Comparing methods with experiment: volume

C16H14FeN6S4 (P-1)
- calculated, r2SCAN+rVV10: 11.77 Å³/atom
- measured: 12.38 Å³/atom (293 K, diffraction)

BCl (P42/nmc)
- calculated, PET-OMat-S+D3(BJ) (machine-learned potential): 21.93 Å³/atom
- calculated, rVV10: 20.92 Å³/atom
- calculated, HSE06+D3: 23.91 Å³/atom
- calculated, DFT-LDA: 19.29 Å³/atom
- calculated, r2SCAN+D3(BJ): 21.53 Å³/atom
- measured: 22.29 Å³/atom (diffraction)

Na2TiSi4O11·2H2O (P4212)
- calculated, r2SCAN meta-GGA: 12.03 Å³/atom
- measured: 12.13 Å³/atom (293 K, diffraction)

parkerite-type Ni3Bi2Se2
- calculated, DFT (PBE): 19.89 Å³/atom
- calculated, r2SCAN meta-GGA: 19.5 Å³/atom
- calculated, r2SCAN+rVV10: 19.09 Å³/atom
- measured: 19.37 Å³/atom (diffraction)

C22F14 (P21/c)
- calculated, PET-MAD-S 1.6+D3(BJ) (machine-learned potential): 10.93 Å³/atom
- calculated, rVV10: 10.8 Å³/atom
- calculated, r2SCAN+D3(BJ): 10.7 Å³/atom
- calculated, HSE06+D3: 11.24 Å³/atom
- calculated, r2SCAN+rVV10: 10.42 Å³/atom
- measured: 11.07 Å³/atom (173 K, diffraction)

C30H40S2 (P-1)
- calculated, r2SCAN+rVV10: 8.41 Å³/atom
- measured: 9.24 Å³/atom (293 K, diffraction)

C32H34 (P-1)
- calculated, r2SCAN+rVV10: 8.25 Å³/atom
- measured: 8.86 Å³/atom (293 K, diffraction)

Sr3Ga3TaSi2O14 (P321)
- calculated, HSE06 hybrid DFT: 13.26 Å³/atom
- calculated, PBE+D3: 13.32 Å³/atom
- calculated, HSE06+D3: 12.89 Å³/atom
- calculated, B3LYP: 13.63 Å³/atom
- calculated, r2SCAN meta-GGA: 13.19 Å³/atom
- calculated, DFT (PBEsol): 13.09 Å³/atom
- calculated, PBE0: 13.24 Å³/atom
- calculated, DFT (PBE): 13.64 Å³/atom
- measured: 13.15 Å³/atom (diffraction)